Simulation summary

PET-OMAD-S+D3(BJ) (machine-learned potential) predicts that ordered In0.75Ga0.25Te (P3m1, no. 156) (under biaxial strain of -1% in the (0001) plane) has an atomic volume of 31.0 A^3/atom.
PET-MAD-S 1.6 (machine-learned potential) gives WGeSiO6 (P2) an atomic volume of 15.6 A^3/atom.
DFT-r2SCAN predicts that MgK2H4 (I4/mmm, no. 139) has an atomic volume of 15.5 A^3/atom. As measured, MgK2H4 (I4/mmm) has a volume of 15.82 Å³/atom (diffraction).
SevenNet-0 (machine-learned potential) gives orthorhombic NaOH (6 GPa) an atomic volume of 9.1 A^3/atom. Experiment gives NaOH (P21/m) at ambient pressure a volume of 10.98 Å³/atom (diffraction).
RPBE predicts that Pb2ScVO6 (Amm2) has a calculated energy gap of 2.23 eV.
PBE+D3(BJ) gives Bi2In2Te3 (R-3m, no. 166) an atomic volume of 31.2 A^3/atom.
MACE-MPA-0 (machine-learned potential) gives ordered Ge0.5Si0.5O2 (Cmmm, no. 65) (ε_[001] = -1.2%, uniaxial) a ΔE vs. the undeformed cell of 1.964 meV atom⁻¹ and a uniaxial stress (tension positive) of -5.963 GPa.
PBE+U predicts that ilmenite-type TiCdO3 (remark: doubtful: it includes the strain energy of another functional's geometry) has an energy per atom referenced to the Imma structure of -46.26 meV atom⁻¹.
GFN1-xTB (tight binding) predicts that ZrTi3O8 (Cm) (-3% biaxial strain in the (100) plane) (remark: doubtful) has an average electron effective mass of 2.37 m₀.
SevenNet-l3i5 (machine-learned potential) gives Li2TaNbO6 (R-3) an elastic tensor component C44 of 95.79 GPa, a Poisson's ratio (Hill) of 0.244, a polycrystalline longitudinal sound velocity of 6.593 km/s, a transverse wave speed cT in a polycrystalline solid of 3.838 km/s and a θD from the mean sound velocity of 569.3 K.
rev-vdW-DF2 predicts that ordered W0.5Mo0.5Te2 (P-3m1, no. 164) (under biaxial strain of +1.6% in the (0001) plane) has a calculated energy gap of 0.66 eV.
DFT-PBEsol gives zinc-blende GaAs (F-43m) (-3% biaxial strain in the (001) plane) (remark: without LO-TO splitting) a highest-frequency Γ mode without LO–TO splitting of 277 cm-1. Experiment gives unstrained GaAs (F-43m) a highest zone-centre phonon of 268.2 cm⁻¹ (far-infrared ellipsometry).
DFT-PBEsol gives Bi4MoFeCa2 (P-4m2, no. 115) (1.5 GPa) a total magnetic moment per atom of 0.30 μB per atom.
LAK gives TaFeSr2O6 (P4/mmm, no. 123) a total magnetic moment per atom of 0.49 μB per atom.
DFT-PBEsol predicts that AgLi3Nd2 (R-3m, no. 166) (ε_[0001] = +2%, uniaxial) has an atomic volume of 22.3 A^3/atom.
DFT-PBEsol gives Zn2AgCo (P4/mmm, no. 123) (under biaxial strain of -1% in the (001) plane) a calculated energy gap of 0.00 eV.
DFT-PBEsol gives Ti4CN3 (Pm-3m, no. 221) (ε_[110] = -1%, uniaxial) a density of electronic states g(E) within roughly 0.2 eV on either side of the Fermi level of 0.358 states/eV per atom, a ΔE vs. the undeformed cell of 1.460 meV atom⁻¹ and a uniaxial stress (tension positive) of -4.919 GPa.
MACE-MPA-0 (machine-learned potential) predicts that half-Heusler LuNiSb (F-43m) (+2.4% biaxial strain in the (111) plane) has a wavenumber of the lowest-lying optical phonon at the Brillouin zone centre (negative if imaginary) of 145.3 cm-1.
vdW-DF-C09 predicts that IrO2 (Pa-3, no. 205) has a bulk modulus B0 of 333 GPa.
DFT-r2SCAN predicts that Cr2RbCsF10 (P21, no. 4) has a max. atomic spin moment ms of 1.970 μB.
DFT-r2SCAN predicts that an ultrathin sheet of TiS2 (constrained to the TiSe2 lattice) has a mean distance to the closest neighbouring atom of 2.456 angstrom, a vertical distance between the top and bottom atoms of 2.694 angstrom and an average S-site bond length (3 nearest neighbors) of 2.456 angstrom.
DFT-PBEsol predicts that 4H-ZnS (P63mc, no. 186) has a wavenumber of the lowest-lying optical phonon at the Brillouin zone centre (negative if imaginary) of 56.81 cm-1.
PET-OMat-S (machine-learned potential) gives ordered PbS0.5Se0.5 (C2/c, no. 15) an E_f of -0.55 eV/atom.
DFT-PBEsol predicts that Ni3CoGeSi (P3m1, no. 156) has a ρλ figure of merit for c-axis transport of 20.31 10⁻¹⁶ Ω m².
PET-MAD-S 1.6 (machine-learned potential) gives SnZnAu2S4 (I-42m, no. 121) a wavenumber of the lowest-lying optical phonon at the Brillouin zone centre (negative if imaginary) of -54.35 cm-1.
PBE0@PBE gives SnGeSi4N8 (Pm) (-1% biaxial strain in the (001) plane) a calculated lowest direct bandgap of 4.876 eV.
DFT-PBE predicts that B2NP (R3m, no. 160) has a G_VRH of 180.8 GPa, a Young's modulus (Voigt–Reuss–Hill average) of 419.9 GPa, an elastic tensor component C11 of 414.8 GPa, an elastic tensor component C12 of 90.42 GPa and an elastic tensor component C13 of 68.05 GPa.
PET-OMat-S+D3(BJ) (machine-learned potential) gives ordered In0.75Ga0.25N (P-43m, no. 215) (under biaxial strain of +0.75% in the (001) plane) an atomic volume of 14.7 A^3/atom.
DFT-PBE predicts that AlFeBi2O6 (R3, no. 146) (under biaxial strain of +0.75% in the (0001) plane) has a max. atomic spin moment ms of 3.955 μB, a ΔE vs. the undeformed cell of 1.145 meV atom⁻¹ and an avg. in-plane stress (+ = tension) of 2.300 GPa.
PET-OMat-S (machine-learned potential) predicts that SnPdCuAg (R3m, no. 160) has a wavenumber of the lowest-lying optical phonon at the Brillouin zone centre (negative if imaginary) of 37.07 cm-1.
DFT-PBEsol gives α-ZrSi a density of electronic states g(E) within roughly 0.2 eV on either side of the Fermi level of 0.265 states/eV per atom, a G_VRH of 100.0 GPa and a Young's modulus (Voigt–Reuss–Hill average) of 246.1 GPa.
GW (G0W0 from PBE) gives AlInO3 (Cm, no. 8) a calculated energy gap of 3.59 eV.